double perovskite Ba₂YSbO₆ (space group Fm-3m) was studied in hybrid DFT (HSE06), where its computed smallest direct gap equals 5.676 eV.
ordered In₀.₅Al₀.₅P (space group P-4m2) (+1.5% biaxial strain in the (100) plane) was studied in DFT (LDA), where its computed smallest direct gap equals 1.186 eV. When In0.5Al0.5P (zincblende random alloy, F-43m) is measured, the smallest direct gap is 2.6 eV (film, low-temperature optical absorption).
Within DFT (r2SCAN), Be₂Zn₃Se₅ (space group R3m) is found to have a computed smallest direct gap of 2.500 eV.
Within r2SCAN+D3(BJ)-ATM, LaHfNbO₆ (space group P-31c) (+1% biaxial strain in the (0001) plane, other dimensions held) is found to have a computed smallest direct gap of 4.251 eV.
Sc₂GeMoO₈ (space group I-4) was studied in DFT (PBEsol), where its computed smallest direct gap equals 2.481 eV.
Ba₃SrSi₂S₈ (space group C2) was studied in r2SCAN+SOC, where its computed smallest direct gap equals 3.661 eV.
Within HSE06+D3(BJ), ZrSnS₂Se₂ (space group Cm) is found to have a computed smallest direct gap of 0.907 eV.
ordered Ga₀.₅Al₀.₅Sb (space group R3m) (at 4 GPa) was studied in HSE12s, where its computed smallest direct gap equals 1.326 eV.
MgHfF₆ (space group Fm-3m) was studied in PBEsol0+SOC, where its computed smallest direct gap equals 10.50 eV.
LiZn₂AlSe₄ (space group I-4) was studied in DFT (LDA), where its computed smallest direct gap equals 1.974 eV.
Y₂ScAlO₆ (space group R-3) (on the lattice of La2ScAlO6) was studied in optB86b-vdW, where its computed smallest direct gap equals 4.328 eV.
Within DFT (LDA), CdInPSe (space group R3m) is found to have a computed smallest direct gap of 0.383 eV.
Within HSE12s, ordered Mg₀.₅Zn₀.₅O (space group I4₁/amd) is found to have a computed smallest direct gap of 5.241 eV. In the lab, Mg0.5Zn0.5O (alloy, P63mc) shows a band gap of 4.5 eV (film).
ZnZrF₆ (space group R-3) (-0.8% uniaxial strain along [0001]) was studied in ωB97X, where its computed smallest direct gap equals 14.18 eV.
Within hybrid DFT (HSE06), ilmenite-type LiNbO₃ (space group R-3) (+0.5% biaxial strain in the (0001) plane) is found to have a computed smallest direct gap of 5.490 eV. Experiment gives unstrained LiNbO3 (R3c) a smallest direct gap of 4.0 eV (single crystal, 298 K, direct transition).
BeZn₃Se₄ (space group R3m) was studied in DFT (LDA), where its computed smallest direct gap equals 1.400 eV.
Within hybrid DFT (HSE06), Sc4In3N7 (space group R3m) (-3% uniaxial strain along [0001]) is found to have a computed smallest direct gap of 2.605 eV.
Within evGW0@r2SCAN, stannite-type CuZn₂GaSe₄ is found to have a computed smallest direct gap of 1.579 eV.
Within hybrid DFT (HSE06), GeSi₂ (space group P-3m1) (at 1 GPa) is found to have a computed smallest direct gap of 1.981 eV.
Within hybrid DFT (HSE06), chalcopyrite BeSiN₂ (at 5 GPa) is found to have a computed smallest direct gap of 4.892 eV.
Within PBE0-1/3, K₂NaSb (space group F-43m) is found to have a computed smallest direct gap of 2.409 eV.
In₂SnI₄ (space group C2/m) was studied in MS-B86bl, where its computed smallest direct gap equals 1.992 eV.
Within hybrid DFT (HSE06), K₂RbBiF₆ (space group R3) (+2% biaxial strain in the (11-20) plane) is found to have a computed smallest direct gap of 6.268 eV.
Within evGW@r2SCAN, scheelite LaNbO₄ is found to have a computed smallest direct gap of 7.041 eV. In experiments on LaNbO4 (C2/c), the optical gap is 4.35 eV (from a fit that allows for excitons, at an unstated temperature, by diffuse reflectance, on a powder).